Computed values

compound, space group, case, theory, remark, result, measured
VSnS2Se2, "P-3m1, No. 164", "Ga substitutional on vanadium (Ga_{V}), 1 in every 4 substituted", r2SCAN+rVV10, -, a 3.584 Å; length of lattice vector c 12.05 Å; average bond length at the dopant site (6 nearest neighbors) 2.583 Å; relative change in mean atomic volume 1.671 %, -
CrRu3, P63/mmc, -, PBEsol, -, a 5.323 Å; length of lattice vector c 4.188 Å; crystal density 11.48 g cm⁻³; mean nearest-neighbour distance 2.581 Å; shortest interatomic distance d_min 2.581 Å, -
CoGaGe, Pnma, "Ir substituting for Co, 1 in 8", r²SCAN, -, a 7.847 Å; cell parameter along the b axis 4.038 Å; length of lattice vector c 5.610 Å; average bond length at the dopant site (10 nearest neighbors) 2.582 Å; relative change in mean atomic volume 2.963 %, -
Y4Rh, I-42d, "Pd substituting for Rh, 1 in 6", PBEsol, -, a 8.527 Å; length of lattice vector c 7.857 Å; average bond length at the dopant site (4 nearest neighbors) 2.698 Å; relative change in mean atomic volume 0.158 %, -
Cd7HgS6Se2, P3m1, "Te substituting for Se (next to 1 Cd and 3 Hg), 1 in 6", r²SCAN, -, a 4.221 Å; length of lattice vector c 27.51 Å; average bond length at the dopant site (4 nearest neighbors) 2.781 Å; relative change in mean atomic volume 0.847 %, -
Ag2W2O7 (silver ditungstate), "P-1, No. 2", -, r²SCAN, -, a 6.014 Å; cell parameter along the b axis 7.084 Å; length of lattice vector c 7.605 Å, "a = 6.033, b = 7.051, c = 7.735 Å (single crystal, single-crystal XRD, on the paper's own axes)"
Sr2Au3Al6, "P-62m, No. 189", -, r²SCAN, -, a 7.927 Å; length of lattice vector c 4.314 Å; crystal density 6.564 g cm⁻³; mean nearest-neighbour distance 2.729 Å; shortest interatomic distance d_min 2.578 Å, -
In3Al3PAs5, Pm, "S substituting for As (site 3 of 5), 1 in 10", r²SCAN, -, a 7.161 Å; cell parameter along the b axis 4.117 Å; length of lattice vector c 10.19 Å; average bond length at the dopant site (4 nearest neighbors) 2.583 Å; relative change in mean atomic volume -0.220 %, -
Fe4Co7Pt3, "P4mm, No. 99", "Mo substitutional on Fe (MoFe) (site 3 of 4), 12.5% Mo substitution", PBEsol, -, a 2.726 Å; length of lattice vector c 22.42 Å; average bond length at the dopant site (8 nearest neighbors) 2.522 Å; relative change in mean atomic volume 0.728 %, -
orthorhombic barium titanate, -, -, PBEsol, -, a 3.954 Å; cell parameter along the b axis 5.655 Å; length of lattice vector c 5.672 Å; crystal density 6.106 g cm⁻³; mean nearest-neighbour distance 2.072 Å; avg. distance from Ba to its 12 NNs 2.821 Å, "a = 3.99, b = 5.669, c = 5.682 Å (diffraction, on the paper's own axes); BaTiO3 (tetragonal, P4mm): density = 6.02 g/cm³ (calculated from crystal structure)"
Mo3S2Se4, Cm, -, r2SCAN+D3(BJ), -, a 12.90 Å; cell parameter along the b axis 3.259 Å; length of lattice vector c 9.877 Å; crystal density 6.299 g cm⁻³; mean nearest-neighbour distance 2.456 Å; cell angle beta (conventional cell) 122.0 deg, -
CaCuF5, P-1, "Na substituting for Ca, 1 in 4", PBEsol, "not the ground state; doubtful: the cells may differ in a second way, such as a distortion that only some of them made, so their differences needn't come from the stated change", a 5.448 Å; cell parameter along the b axis 5.330 Å; length of lattice vector c 7.390 Å; relative change in mean atomic volume -4.848 %, -
Ti3Si5C8, "Cm, No. 8", "Al substitutional on Si (AlSi) (site 5 of 5), 1 in every 10 substituted", r²SCAN, -, a 21.28 Å; cell parameter along the b axis 3.183 Å; length of lattice vector c 5.598 Å; average bond length at the dopant site (4 nearest neighbors) 1.997 Å; relative change in mean atomic volume 0.979 %, -
Ga4AlN2P3, "Cm, No. 8", -, r²SCAN, -, a 6.237 Å; cell parameter along the b axis 3.602 Å; length of lattice vector c 14.87 Å; crystal density 4.284 g cm⁻³; mean nearest-neighbour distance 2.107 Å; avg. distance from P to its 4 NNs 2.290 Å, -
SnPtS3Se, "Cm, No. 8", "P substitutional on Se (PSe) (next to 3 Sn), 1 in every 6 substituted", r2SCAN+D3(BJ), -, a 12.88 Å; cell parameter along the b axis 3.667 Å; length of lattice vector c 12.57 Å; average bond length at the dopant site (3 nearest neighbors) 2.562 Å; relative change in mean atomic volume -3.096 %, -
ordered Ga0.25Al0.75P0.75As0.25, "Cm, No. 8", "Si substitutional on Ga (SiGa), 1 in every 4 substituted", r²SCAN, -, a 12.94 Å; cell parameter along the b axis 3.892 Å; length of lattice vector c 6.739 Å; average bond length at the dopant site (4 nearest neighbors) 2.309 Å; relative change in mean atomic volume -0.871 %, -